the (101) Cu₂CaO₄ surface (I4₁/a) was studied in r2SCAN (remark: may be polar), where its E_surf equals 1.60 J/m².

Within HSE06, V8O9 (P-1) is found to have a largest local moment of 2.12 μ_B, a μ_0M of 0.00 T and an energy advantage of parallel spin alignment over the best alternative arrangement of -281 meV per magnetic atom.

Within r²SCAN+U+rVV10, Cr₁₈Si₅O₃₃(CH₃)₅(BO₃) (P3) is found to have a largest local moment of 2.38 μ_B, a μ_0M of 0.00 T and an energy advantage of parallel spin alignment over the best alternative arrangement of -84 meV per magnetic atom.

the (100) Ti₃MgN surface (Pm3̄m) was studied in r2SCAN, where its E_surf equals 1.80 J/m².

NaCu3Hf2O6 (C2/m) was studied in HSE06, where its calculated bandgap equals 3.68 eV.

germanium selenide (Pnma) was studied in HSE06, where its calculated bandgap equals 0.44 eV. In the lab, GeSe (orthorhombic, Pnma) shows a band gap of 1.16 eV.

Within PBEsol, the (111) Ni₂₀Mo₃B₆ surface (Fm3̄m) (NM calculation) is found to have a WF of 5.09 eV.

Within r2SCAN, thorite (thorium silicate) is found to have an average volume per atom of 13.5 Å^3/atom. In the lab, it shows a volume of 13.43 Å³/atom (diffraction).

Within r²SCAN+U, MoK₃O₅ (P4/nmm) is found to have a calculated density of 2.67 g cm⁻³ and an energy relative to competing phases of 87 meV per atom.

Within r2SCAN, ScCaO₂ (R3̄m) is found to have a K_0 of 153 GPa.

InNi₂Sc₂ (Cmmm) was studied in PBEsol, where its net magnetization equals 0.00 μ_B/atom.

Within r2SCAN, AlFePd₂ (I4/mmm) is found to have an average volume per atom of 14.1 Å^3/atom.

Within r2SCAN, Ru₃Co₃Y₂B₄ (P6/mmm) is found to have a K_0 of 225 GPa.

Within r2SCAN, Cu₂Te₂Se (P1̄) is found to have an E_form of -0.01 eV/atom.

Within r2SCAN, Pd₄Ni₅Zr₃ (Amm2) is found to have a net magnetization of 0.00 μ_B/atom.

HgLi₂SiO₄ (Pnma) was studied in r2SCAN, where its ε_∞ (r2SCAN) equals 3.59.

Within r2SCAN, YKCs₂H₆ (P2₁) is found to have an average volume per atom of 21.0 Å^3/atom.

Within PBEsol, Nb₃Ti₂S₄ (C2/m) is found to have a calculated density of 5.64 g cm⁻³, an energy relative to competing phases of 45 meV per atom and a Fermi-level density of states of 0.46 per eV per atom.

Within PBEsol, HfLaN₂ (R3̄m) is found to have a calculated density of 10.16 g cm⁻³, an energy relative to competing phases of 85 meV per atom and a Fermi-level density of states of 0.31 per eV per atom.

ZrLu₂O₅ (Cmcm) was studied in HSE06, where its calculated bandgap equals 5.80 eV.

Within r2SCAN, the (211) C15 Zn₂Zr surface is found to have an E_surf of 1.73 J/m².

Within r2SCAN, Ag6(TeO6)(O2) (R-3) is found to have an E_form of -0.38 eV/atom.

CaMnB₂O₆ (R3̄) was studied in r2SCAN, where its calculated density equals 3.53 g cm⁻³, its energy relative to competing phases equals 17 meV per atom and its cohesive energy E_c equals 6.11 eV/atom.

Within BEEF-vdW, SnAl₂BeN₄ (Pmn2₁) (compare: mixture) is found to have an energy of formation ΔE_f at the BEEF-vdW level of -0.814 eV/atom, a BEEF-vdW ensemble spread in E_form of 0.255 eV/atom, an ensemble spread of the energy of decomposition into competing phases of 45 meV per atom and an ensemble probability of stability against decomposition into its competing phases of 1 %.

iron(II) molybdate (P1̄) was studied in r²SCAN+U, where its E_form equals -1.86 eV/atom. Experiment gives FeMoO4 (phase not stated) a formation enthalpy of -257.5 kcal/mol (298 K).

Within r²SCAN+rVV10, Zn₂Ca₄Sb₂Te₃ (P3̄m1) is found to have an E_form of -1.30 eV/atom.

Zn₅SCl₄ (I4₁/a) was studied in HSE06, where its calculated bandgap equals 3.10 eV.

Within HSE06, SmCuC₂N₄ (R3̄m) (remark: 4f levels left out) is found to have a calculated bandgap of 2.92 eV.

FeMg₁₁GdSi₁₁O₃₆ (P1) was studied in HSE06, where its calculated direct gap E_g^dir equals 3.64 eV.

Within DD-r²SCANH with spin-orbit coupling, LuBaHO₂ (P4/mmm) is found to have a calculated bandgap of 4.62 eV.

Within r2SCAN, Y₃As₂Se (Immm) is found to have a calculated density of 5.62 g cm⁻³, an energy relative to competing phases of -7 meV per atom, a cohesive energy E_c of 5.39 eV/atom and a Fermi-level density of states of 0.26 per eV per atom.

PbCl2-type barium fluoride was studied in r2SCAN, where its K_0 equals 61 GPa. As measured, it has a bulk modulus of 79 GPa (PbCl2 type).